Computed values

Q: What does PBE give for RuCo2NiSi8 (No. 12) ((010) plane strained biaxially by -1%)?
A: The longest Ru–X distance (X = first-shell neighbor) is 2.449 angstrom and the strain perpendicular to the (010) plane is 1.054 %.

Task: estimate the LDA result for Al3As2Sb (No. 8) (remark: doubtful).
Answer: m_h* (harmonic average over directions) 0.227 m0

Q: What does PBE give for MgSnSTe (No. 123) (under 4 GPa) (remark: doubtful)?
A: The near-Fermi-level density of states (DOS, window half-width ≈ 0.2 eV) is 0.051 states/eV per atom.

Q: What does PBE give for MoSi2-type OsAl2 ((001) plane strained biaxially by -1.6%)?
A: The V/N is 14 Å³/atom.

Q: What does PBE give for wurtzite zinc monoselenide ((0001) plane strained biaxially by -2%)?
A: The strain perpendicular to the (0001) plane is 1.146 %.

Q: What does MEAM (force field) give for Ni (Fm-3m) (+1.5% biaxial strain in the (111) plane)?
A: The V/N is 11 Å³/atom.
Measurements on unstrained Ni (Fm-3m) find a volume of 10.94 Å³/atom (diffraction).

Task: estimate the PBEsol result for La3Fe2AlO9 (No. 65).
Answer: heat of formation -2.8 eV per atom

Task: estimate the PBEsol result for TaTi3Si4 (Pmmm).
Answer: crystallographic density D_x 6.246 g/cc, average distance from each atom to its closest neighbor 2.582 angstrom, cell parameter a 3.553 angstrom, b-axis lattice constant 4.336 angstrom, c-axis lattice parameter 7.540 angstrom and average of the 12 shortest interatomic distances from the Ta site 2.766 angstrom

Task: estimate the rev-vdW-DF2 result for Zr2Si3C3Sn2 (No. 160).
Answer: crystallographic density D_x 5.475 g/cc, average distance from each atom to its closest neighbor 2.193 angstrom, cell parameter a 3.197 angstrom, c-axis lattice parameter 55.54 angstrom and average distance from the Zr site to the atoms in its nearest-neighbour shell 2.865 angstrom

Task: estimate the PBEsol result for zincblende gallium monoarsenide.
Answer: isotropic shear modulus μ (Hill approximation) 41.69 GPa, E_Hill 104.5 GPa, energy relative to wurtzite -11.62 meV atom⁻¹, Poisson's ratio (Hill) 0.254 and theoretical Vickers hardness (H_v, empirical model) 6.295 GPa
Experimentally, GaAs (F-43m) has a shear modulus of 46.6 GPa, a Young's modulus of 119 GPa (single crystal), a Poisson's ratio of 0.23 and a microindentation hardness of 7.5 GPa.

Q: What does RPBE give for strontium magnesium tetrafluoride (No. 123)?
A: The V/N is 14 Å³/atom.
Measurements on SrMgF4 (P21) find a volume of 13.20 Å³/atom (150 K, diffraction).

Task: estimate the r²SCAN result for Mn2SeSO8 (No. 38) ((001) plane strained biaxially by -1%).
Answer: V/N 12 Å³/atom

Q: What does GFN1-xTB (tight binding) give for ordered WS1.25Se0.75 (No. 1)?
A: The V/N is 18 Å³/atom.

Q: What does PBEsol give for Sr2Zr2Ni3O8 (I4/mmm)?
A: The cell parameter a is 3.803 angstrom, the c-axis lattice parameter is 26.00 angstrom, the crystallographic density D_x is 5.844 g/cc and the average distance from each atom to its closest neighbor is 2.057 angstrom.

Task: estimate the GLLB-SC result for a free-standing 2D crystal of palladium ditelluride (under an in-plane biaxial strain of -2%).
Answer: electron effective mass m* 1.13 m0

Q: What does rSCAN give for LaTaO4 (P-4m2) (on the lattice of LuTaO4)?
A: The calculated minimum direct band gap is 2.006 eV.

Task: estimate the PET-MAD-S 1.6 (machine-learned potential) result for TiWAl6 (No. 12) (+3% uniaxial strain parallel to [010]).
Answer: V/N 15 Å³/atom

Q: What does PBE give for Ag4In2SnSb (No. 25) (under 3 GPa)?
A: The V/N is 22 Å³/atom.

Task: estimate the PBEsol result for CuMgS2 (No. 12).
Answer: near-Fermi-level density of states (DOS, window half-width ≈ 0.2 eV) 0.416 states/eV per atom and mean magnitude of the group velocity on the Fermi surface 4.574 10⁵ m/s

Task: estimate the PBEsol result for Ga2AlAs3 (No. 8).
Answer: electron effective mass m* 0.05 m0

Q: What does AM05 give for B2 CoAl (Pm-3m)?
A: The heat of formation is -0.6 eV per atom.
Experimentally, it has a formation enthalpy of -108 kJ/mol (give or take 0.03, by calorimetry, though another measurement gave -0.694 eV).

Task: estimate the PBEsol+D3(BJ) result for InGaSb2 (P3m1).
Answer: frequency of the lowest Γ-point optical mode (negative values denote imaginary frequencies) 28.53 cm^-1

Q: What does r²SCAN give for cadmium metastannate (No. 155)?
A: The frequency of the lowest Γ-point optical mode (negative values denote imaginary frequencies) is 82.47 cm^-1.

Task: estimate the rigid-ion Morse (force field) result for strontium titanium trioxide (No. 38) (-1.5% uniaxial strain parallel to [001]) (remark: doubtful).
Answer: V/N 12 Å³/atom
As measured, unstrained SrTiO3 (Pm-3m) has a volume of 11.85 Å³/atom (diffraction).

Task: estimate the PBE result for ordered chalcopyrite zinc tin diphosphide.
Answer: V/N 23 Å³/atom

Q: What does PBE give for LaAgV2O6 (No. 123) (under 8 GPa)?
A: The net magnetic moment μ is 0.1 μ_B/atom.

Task: estimate the PBEsol result for Ag2BiS3 (P21/c).
Answer: average distance from the Ag site to the atoms in its nearest-neighbour shell 2.403 angstrom

Q: What does PET-OMAD-S (machine-learned potential) give for ordered Cd0.5Zn0.5S (No. 156) ((11-20) plane strained biaxially by -1%) (remark: without LO-TO splitting)?
A: The highest-frequency Γ mode without LO–TO splitting is 328 cm^-1.

Q: What does PET-OMat-S (machine-learned potential) give for CaF2-type cobalt disilicide (under 6 GPa)?
A: The frequency of the lowest Γ-point optical mode (negative values denote imaginary frequencies) is 333.4 cm^-1.

Task: estimate the HSE06@PBE result for Mg2CdHgTe4 (No. 8) ((010) plane strained biaxially by -1%).
Answer: calculated minimum direct band gap 1.619 eV

Q: What does PBEsol give for vanadium(III) nitride (No. 186) (under 8 GPa)?
A: The near-Fermi-level density of states (DOS, window half-width ≈ 0.2 eV) is 0.431 states/eV per atom and the mean magnitude of the group velocity on the Fermi surface is 2.314 10⁵ m/s.

Q: What does PBE give for InNbS4 (Cmmm) (at 6 GPa)?
A: The longest In–X distance (X = first-shell neighbor) is 2.492 angstrom and the relative volume variation is -7.812 %.